When MgTe (P63mc) at ambient pressure is measured, the volume is 33.00 Å³/atom (diffraction). rhombohedral MgTe (space group R3m) (1 GPa) was studied in PET-OMat-S (machine-learned potential), where its volume per atom equals 33.6 Å3/atom.

Experiment gives Au (P63/mmc) a volume of 17.77 Å³/atom (diffraction). Within DFT-LDA, hcp Au is found to have a volume per atom of 16.9 Å3/atom.

Experiment gives unstrained AgTlSe2 (P-31m) a volume of 28.01 Å³/atom (diffraction). AgTlSe2 (space group R-3m) (-1.2% biaxial strain in the (11-20) plane) was studied in mBEEF, where its volume per atom equals 23.2 Å3/atom.

cubic ordered Mg$_{0.75}$Cd$_{0.25}$PtIn (space group P$\bar{4}$3m) was studied in r²SCAN+rVV10+SOC, where its volume per atom equals 20.9 Å3/atom.

orthorhombic ordered Hf$_{0.5}$Zr$_{0.25}$Ti$_{0.25}$O$_{2}$ (space group Cmm2) was studied in DFT (PBEsol), where its volume per atom equals 11.9 Å3/atom.

When CaTiF6 (R-3m) is measured, the volume is 16.99 Å³/atom (diffraction). Within PET-MAD-S 1.6+D3(BJ) (machine-learned potential), cubic CaTiF$_{6}$ (space group Fm$\bar{3}$m) is found to have a volume per atom of 17.4 Å3/atom.

Within HSE06 hybrid DFT, Ag2ZnSnS4 (space group I-42m) is found to have a volume per atom of 23.2 Å3/atom.

Within MACE-MPA-0 (machine-learned potential), monoclinic V$_{10}$AgAu (space group C2/m) is found to have a volume per atom of 14.1 Å3/atom.